[DFT (PBEsol)] ordered Sn1.5Ge1.5N4 in P-6, No. 174: a-axis lattice constant = 8.412 Å, length of lattice vector c = 3.243 Å, crystallographic density D_x = 5.732 g/cm^3, mean nearest-neighbor separation = 1.897 Å, Sn–neighbour distance averaged over the 4 closest atoms = 2.028 Å
[DFT-LDA] FeCoNi, (100) film, about 12 Å thick ({0001} on the underlying hexagonal axes), with Pt for the outermost Co: net magnetic moment μ = 1.08 μB/atom
[r2SCAN+rVV10] BiSbI6 in R3: calculated lowest direct band-gap energy E_dir = 2.390 eV
[r2SCAN meta-GGA] hexagonal Na3Sb (remark: doubtful: it includes the strain energy of another functional's geometry): enthalpy of formation = -0.58 eV atom⁻¹ [lab value: formation enthalpy -200 kJ/mol]
[DFT (PBEsol)] Ga3N2As in Imm2, No. 44, (100) face, 3.4 Å film: surface energy γ = 0.62 J m⁻²
[r2SCAN meta-GGA] ordered Hf0.5Ti0.5MoSi2 in Pm, No. 6, neutral nitrogen interstitial, 32-atom cell, from the pure elements (remark: doubtful): energy of formation = 0.52 eV
[DFT (PBEsol)] baddeleyite-type HfO2, (001) face, 5.2 Å film: EA = 2.80 eV [lab value: HfO2 (phase not stated): electron affinity 2.7 eV]
[DFT (PBE)] reidite (ZrSiO4) in I41/a, neutral Zr vacancy, 24-atom cell: M_tot per cell = 3.999 μB, largest atomic spin magnetic moment = 0.465 μB
[DFT (PBE)] zincblende Si0.5Ge0.5 (remark: doubtful: it includes the strain energy of another functional's geometry): enthalpy of formation = 0.03 eV atom⁻¹
[PET-OMat-S (machine-learned potential)] Ni2PAs in P-6m2, (11-20) surface, 8.7 Å film: surface energy γ = 1.02 J m⁻²
[PBE+D3(BJ)] NbSnS4 in P-3m1, No. 164, indium replacing tin, 1 in 4: a-axis lattice constant = 3.503 Å, length of lattice vector c = 11.36 Å, avg. dopant–NN distance (6 neighbors) = 2.566 Å, change in average atomic volume = -0.973 %
[DFT (PBEsol)] MnNiTe2 in R-3m, (11-20) surface, 5.7 Å film: density of states within about 0.2 eV of the Fermi energy = 0.515 states/eV per atom, near-E_F spin polarization = 11.87 %, largest atomic spin magnetic moment = 3.979 μB
[PBE+D3(BJ)] TiSnS2Te2 in P3m1, No. 156, gallium replacing tin, 1 in 4: substitutional energy = -0.58 eV
[PET-OMat-S (machine-learned potential)] ordered Na2AuSb0.5As0.5 in Amm2, No. 38: isotropic shear modulus μ (Hill approximation) = 11.30 GPa, Hill-averaged Young's modulus = 29.56 GPa, frequency of the highest optical mode at Γ in the computed cell = 207.8 cm^-1, E_mix (ref. Na2AuSb and Na2AuAs, both Cmcm) = 4.959 meV/atom, Poisson's ratio from the Hill-averaged bulk and shear moduli = 0.308, isotropic aggregate V_P = 2.679 km/s
[PBEsol+D3] ordered CdI1.5Cl0.5 in R-3m, No. 166, sheet, 1 layer: EA = 3.86 eV
[DFT (PBEsol)] B2 YRh, iridium replacing rhodium, 25% Ir (remark: doubtful: the k-mesh, or the interpolation on it, may be too coarse): density of states within about 0.4 eV of the Fermi energy = 0.459 states/eV per atom
[RPBE] TaNbP2 in Pc, (010) surface, 18.7 Å film (remark: doubtful: it includes the strain energy of another functional's geometry): surface energy γ = 2.02 J m⁻²
[DFT (PBEsol)] LaPt2GeSi in Pmm2, No. 25, (010) face, 15.1 Å film: surface energy γ = 1.23 J m⁻²
[r2SCAN meta-GGA] HfTaSi2 in P4/mmm, neutral Hf vacancy, 32-atom cell: density of states within about 0.4 eV of the Fermi energy = 0.478 states/eV per atom
[MACE-MPA-0 (machine-learned potential)] TiNiSi4 in P4/mmm (remark: without LO-TO splitting): ω_max(Γ) = 344 cm^-1
[DFT-LDA] ordered W0.5Mo0.5Se2 in C2/m, No. 12 (remark: doubtful: it includes the strain energy of another functional's geometry): enthalpy of formation = -0.61 eV atom⁻¹
[DFT (PBEsol)] InGaAlN3 in Cm: a-axis lattice constant = 5.667 Å, lattice parameter b = 9.814 Å, length of lattice vector c = 5.328 Å, crystallographic density D_x = 5.684 g/cm^3, mean nearest-neighbor separation = 1.944 Å, ∠(a, c) of the conventional cell = 90.08 degrees
[DFT-LDA] PdNiSi2 in Pmn21, (010) surface, 16.1 Å film: density of states within about 0.2 eV of the Fermi energy = 0.396 states/eV per atom
[DFT (PBEsol)] In2GaP2As in P3m1, No. 156, (11-20) face, 4.1 Å film: surface energy γ = 0.51 J m⁻²
[PBE0@PBE] CdZnTe2 in P3m1, (11-20) surface, 4.4 Å film: calculated band gap E_g = 3.90 eV
[r2SCAN+D3(BJ)+SOC] Tl8C4Te2SeS in R3m (remark: doubtful: it includes the strain energy of another functional's geometry): E_mix (ref. Tl4C2TeSe and Tl4C2TeS, both R3m) = 0.231 meV/atom
[r2SCAN meta-GGA] TaMoN2 in P-3m1, No. 164, phosphorus replacing nitrogen (site 2 of 2), 12.5% P: density of states within about 0.4 eV of the Fermi energy = 0.402 states/eV per atom
[rSCAN] YCu, (110) film, about 7 Å thick, with Sc for the outermost Y: work function Φ = 3.59 eV
[PBE+D3(BJ)] Ge2CO2 in I-4m2, No. 119, sheet, 4 layers: ionization energy = 7.57 eV
[PET-OMAD-S (machine-learned potential)] WPb2 in P6_222, No. 180, (0001) face, 7.6 Å film: surface energy γ = 0.63 J m⁻²
[BLYP] Mg2PbP2 in P-4m2, No. 115: density of states within about 0.4 eV of the Fermi energy = 0.410 states/eV per atom
[HSE06@PBE] GaAl2N3 in Imm2, (010) surface, 14.1 Å film: calculated band gap E_g = 3.60 eV [lab value: GaAl2N3 (alloy, P63mc): band gap 4.87 eV (film, optical transmittance and reflectance)]